Computed values

With DFT (PBEsol), we obtain for Sr2TiAlO6 in Fm-3m a lowest optical phonon at the zone centre (negative if imaginary) of 141.3 cm⁻¹, an electron-phonon coupling constant λ of 0.155 and an electrons' mean free path at 300 K of 7.481 nm. Calculations on rhombohedral PtSn3S7Se in R3m, rhombohedral with DFT-LDA yield a calculated band gap of 0.65 eV. With HSE06 hybrid DFT, we obtain for tetragonal K2BaTa2O7 in I4/mmm, tetragonal (P = 4 GPa) a volume of 14.2 Å³ per atom. Calculations on orthorhombic Ca2Rh2Zn in Immm, orthorhombic with optB88-vdW (remark: doubtful: it includes the strain energy of another functional's geometry) yield a formation energy of -0.56 eV per atom. Calculations on Ca3SiO in Imma (-2.4% uniaxial strain along [010]) with PET-MAD-S 1.6 (machine-learned potential) (remark: without LO-TO splitting) yield a highest zone-center phonon of 438 cm⁻¹. With r2SCAN+D3(BJ)-ATM+SOC, we obtain for tetragonal IrInO4 in I41md, tetragonal (in the IrAlO4 lattice) a density of states within about 0.4 eV of the Fermi level of 0.398 states/eV per atom. With MACE-MPA-0 (machine-learned potential), we obtain for tetragonal Y4LiZn in P4/mmm, tetragonal a shear modulus (Hill average) of 21.80 GPa, a Young's modulus (Hill average) of 54.23 GPa, an elastic constant C11 of 69.87 GPa, an elastic constant C12 of 22.18 GPa, an elastic constant C13 of 25.13 GPa and an elastic constant C33 of 41.41 GPa. Calculations on LiIBr2 in P63/mmc (+1% uniaxial strain along [1-100]) with revPBE0 yield a calculated smallest direct gap of 2.557 eV. With SCAN+rVV10, we obtain for tetragonal Mg2ScZn in P4mm, tetragonal a density of states within about 0.2 eV of the Fermi level of 0.747 states/eV per atom. With rVV10, we obtain for orthorhombic GaCl in Cmcm, orthorhombic (+1.6% uniaxial strain parallel to [001]) a volume of 25.7 Å³ per atom. With DFT (PBEsol), we obtain for orthorhombic CsLiCdTeSe in C2221, orthorhombic a hole mass (harmonic mean over directions) of 0.490 m_e, a shear modulus (Hill average) of 10.94 GPa, a Young's modulus (Hill average) of 28.08 GPa, a highest zone-centre vibration of the computed cell of 311.3 cm⁻¹, an energy of mixing from CsLiCdTe2 and CsLiCdSe2 in the I-4m2 structure of 9.097 meV/atom and a Poisson's ratio (Hill average) of 0.283. Calculations on trigonal In3NPSb in P3m1, trigonal with PET-MAD-S 1.6 (machine-learned potential) yield a lowest optical phonon at the zone centre (negative if imaginary) of 34.21 cm⁻¹. With RPA@r2SCAN, we obtain for tetragonal IrRh2Pt in I-4m2, tetragonal a formation energy of 0.00 eV per atom. With DSH, we obtain for tetragonal B2NP in I-42d, tetragonal a calculated smallest direct gap of 3.494 eV. With HSE06 hybrid DFT, we obtain for rhombohedral ordered AlAs0.6Sb0.4 in R3m, rhombohedral a calculated band gap of 1.34 eV. Calculations on tetragonal Ca2InGaAs2 in P4mm, tetragonal (P = 3 GPa) with r2SCAN+SOC yield a volume of 24.4 Å³ per atom. With HSE06 hybrid DFT, we obtain for Al6PAs5 in C222 a calculated smallest direct gap of 2.122 eV. Calculations on Co2MnNiB2 in Fmm2 (+0.75% shear strain between [001] and [100]) with r2SCAN meta-GGA (remark: without LO-TO splitting) yield a highest zone-center phonon of 575 cm⁻¹. With DFT-LDA, we obtain for rock-salt SnTe in Fm-3m, cubic (+2% uniaxial strain parallel to [110]) an energy relative to the unstrained cell of 2.325 meV/atom and a uniaxial stress, positive in tension of 1.225 GPa. With r2SCAN+rVV10, we obtain for TiW5Al2C4 in P3m1 a volume of 12.3 Å³ per atom. With MACE-MPA-0+D3(BJ) (machine-learned potential), we obtain for monoclinic BaMg2Pb3S6 in C2/m, monoclinic (remark: without LO-TO splitting) a highest zone-center phonon of 271 cm⁻¹. Calculations on La2FeAlO6 in I4/m with HISS (remark: not the ground state) yield a lowest optical phonon at the zone centre (negative if imaginary) of -74.18 cm⁻¹. Calculations on trigonal SrLaNi2Sb2 in P-3m1, trigonal with DFT (PBEsol) yield an elastic constant C33 of 87.73 GPa, an elastic constant C44 of 36.85 GPa, a Poisson's ratio (Hill average) of 0.327, a longitudinal speed of sound in a polycrystal of 4.044 km/s, a transverse speed of sound in a polycrystal of 2.050 km/s and an elastic Debye temperature of 237.9 K. With PBEsol+SOC, we obtain for trigonal Ca2GdO3 in P-3m1, trigonal (remark: not the ground state) a magnetic moment of 1.15 μB per atom. Calculations on gamma′-Ni3Al in Pm-3m (+2% uniaxial strain along [001]) with r2SCAN meta-GGA yield a density of 7.649 g/cm³, a mean distance to the nearest neighbour of 2.476 Å, a shortest distance from Ni to its first shell of neighbours of 2.476 Å, a longest distance from Ni to its first shell of neighbours of 2.510 Å and a mean transverse strain of -0.713 %. Measurements on unstrained Ni3Al (Pm-3m) find a density of 7.5 g/cm³. Calculations on monoclinic Li2Tl2STe3 in C2, monoclinic (under biaxial strain of +1% in the (001) plane) with r2SCAN meta-GGA (remark: without LO-TO splitting) yield a highest zone-center phonon of 363 cm⁻¹. Calculations on trigonal In2HfN3 in P-3m1, trigonal with r2SCAN meta-GGA yield a density of states within about 0.2 eV of the Fermi level of 0.286 states/eV per atom. Calculations on rhombohedral RuAg4 in R-3m, rhombohedral with MACE-MPA-0 (machine-learned potential) yield a volume of 17.0 Å³ per atom. With DFT-LDA, we obtain for orthorhombic Ti3Os in Immm, orthorhombic a volume of 14.9 Å³ per atom. Calculations on orthorhombic Ca4Ir2Pt2C3N in Fmmm, orthorhombic with DFT (PBEsol) yield a bulk modulus of 102 GPa. Calculations on B1 TaC with r2SCAN+SOC yield a density of states within about 0.2 eV of the Fermi level of 0.302 states/eV per atom, a mean Fermi velocity of 9.907 10⁵ m/s, a Drude plasma energy (mean over directions) of 8.420 eV and a resistivity times mean free path, ρλ (mean over directions) of 7.006 10⁻¹⁶ Ω m². In the lab, it shows a plasma energy of 7.9 eV (fit to optical phase data). With OFR2, we obtain for trigonal Sn2Si3C4Ge in P3m1, trigonal (-0.5% uniaxial strain parallel to [11-20]) a calculated band gap of 0.00 eV.